DFT results

| crystal | symmetry | system | theory | remark | result | experiment |
|---|---|---|---|---|---|---|
| rhombohedral ordered MgZr0.5Ti0.5O3 | #146 | - | GLLB-SC | - | calculated lowest direct bandgap 6.118 eV | - |
| Cs2BaSrTe2F2 | P4mm | at 4.5 GPa | SCAN0 | - | calculated lowest direct bandgap 2.599 eV | - |
| PbZn3SSe3 | Pmm2 | +1.5% uniaxial strain along [010], other dimensions held | MN12-SX | - | calculated lowest direct bandgap 2.179 eV | - |
| monoclinic La6SiC2I6 | #12 | - | HSE06+D3(BJ) | - | calculated lowest direct bandgap 0.897 eV | - |
| tetragonal RbMg2Zn2As3 | #115 | - | PBE0 | - | calculated lowest direct bandgap 2.381 eV | - |
| hexagonal ordered Cd0.5Zn0.5S0.5Se0.5 | #186 | on the lattice of MgZnSSe | WC | - | calculated lowest direct bandgap 1.194 eV | Cd0.5Zn0.5S0.5Se0.5 (wurtzite, P63mc): band gap 2.43 eV (film, 300 K, optical transmission) |
| monoclinic Rb2InGaAs2O | #8 | at 1 GPa | DD-RSH-CAM | - | calculated lowest direct bandgap 1.945 eV | - |
| Ca3Bi2 | R-3c | - | DFT-PBEsol | - | calculated lowest direct bandgap 0.771 eV | - |
| SnSi4O9 | C2 | - | GW (G0W0 from r2SCAN) | - | calculated lowest direct bandgap 5.520 eV | - |
| Pb5HgS6 | C2/m | +1.6% biaxial strain in the (001) plane, other dimensions held | hybrid DFT (HSE06) | - | calculated lowest direct bandgap 1.562 eV; E(ε) − E(0) 4.163 meV per atom; mean in-plane stress σ_∥ (positive = tensile) 1.644 GPa | - |
| monoclinic ordered Al0.5Ga0.5NbO4 | #8 | +1% uniaxial strain along [001] | HSE12s | - | calculated lowest direct bandgap 5.612 eV | - |
| monoclinic ScBiO3 | #9 | at 2.5 GPa | HSEsol | - | calculated lowest direct bandgap 3.794 eV | - |
| orthorhombic InSbSe3 | #36 | - | PBEsol0 | - | calculated lowest direct bandgap 2.004 eV | InSbSe3 (Pnma): band gap 0.92 eV (optical measurement) |
| orthorhombic ordered Rb0.25K0.75I | #65 | on the lattice of RbTl3I4 | DSH | - | calculated lowest direct bandgap 6.459 eV | - |
| rhombohedral Ba2LaTaO6 | #148 | - | GW (G0W0 from PBE) | - | calculated lowest direct bandgap 5.180 eV | - |
| CH2ClI | Pna21 | +1% biaxial strain in the (001) plane | PBE0 | - | calculated lowest direct bandgap 5.421 eV | - |
| 87R-SiC | #160 | +2.4% biaxial strain in the (0001) plane | hybrid DFT (HSE06) | - | calculated lowest direct bandgap 4.045 eV; E(ε) − E(0) 22.10 meV per atom; mean in-plane stress σ_∥ (positive = tensile) 13.70 GPa | unstrained SiC (cubic, F-43m): smallest direct gap 6.0 eV (300 K) |
| GeH2ClI | Pna21 | at 8 GPa | HSE06+D3 | - | calculated lowest direct bandgap 4.242 eV | - |
| triclinic C4H9NO2Se | #2 | -0.5% uniaxial strain along [010] | rVV10 | - | calculated lowest direct bandgap 3.709 eV | - |
| tetragonal SrMg2P2 | #139 | - | TASK | - | calculated lowest direct bandgap 2.283 eV | - |
| orthorhombic MoS3 | #62 | +2.4% biaxial strain in the (001) plane, other dimensions held | r2SCAN+rVV10 | - | calculated lowest direct bandgap 1.375 eV | - |
| tetragonal Al3B2Sb5 | #119 | -1.5% biaxial strain in the (001) plane | sX-LDA | - | calculated lowest direct bandgap 0.490 eV | - |
| monoclinic RbUO3Cl | #11 | - | DFT-PBEsol | - | calculated lowest direct bandgap 1.821 eV | - |
| W2ZrS5Te | P3m1 | - | GFN1-xTB (tight binding) | doubtful: it relaxed to a cell whose proportions differ from the given one's by over 8% | calculated lowest direct bandgap 0.461 eV | - |
| orthorhombic C4H6N2Te2Pb | #59 | at 1 GPa | rVV10 | - | calculated lowest direct bandgap 0.977 eV | - |
| orthorhombic Ta3N5 | - | -0.5% biaxial strain in the (100) plane | DFT (r2SCAN) | - | calculated lowest direct bandgap 1.803 eV | - |
| C8H20AuF6N4P | C2/m | at 3 GPa | TPSSh | doubtful: the k-points may have missed a band edge, or a crossing of bands | calculated lowest direct bandgap 4.505 eV | - |
| beta-tridymite SiO2 | P63/mmc | +1.2% shear strain between [1-100] and [0001] | DSH | - | calculated lowest direct bandgap 10.56 eV | unstrained SiO2 (P42/mnm): optical gap 8.75 eV (single crystal, 290 K, optical absorption threshold) |
| rhombohedral ScSiSe3 | #148 | - | vdW-DF-cx | - | calculated lowest direct bandgap 1.373 eV | - |
| trigonal In3Al2BP6 | #156 | - | r2SCAN+D3(BJ) | doubtful: the gap is so narrow that the bands may be crossed or inverted | calculated lowest direct bandgap 0.109 eV | - |
| tetragonal ordered Cd0.25Hg0.75Te | #121 | - | hybrid DFT (HSE06) | - | calculated lowest direct bandgap 0.297 eV | - |
| Zn8Se3Te5 | P3m1 | - | revPBE0 | - | calculated lowest direct bandgap 2.260 eV | - |